First-principles data

r2SCAN+rVV10 run on Cs3SbTe4 [P1, no. 1] finished: average volume per atom = 46.7 Å³ per atom
DFT (PBEsol) run on defect chalcopyrite CdAl2S4 [I-4, no. 82] finished: average volume per atom = 22.1 Å³ per atom [experiment: volume = 22.82 Å³/atom (diffraction)]